Computed values

formula, functional, calculated band gap [eV], lab value
foordite tin niobate, DFT-HSE06, 2.49, "optical gap = 2.33 eV (roughly, with about 2.45 eV in most powders from a flux, at an unstated temperature, by diffuse reflectance)"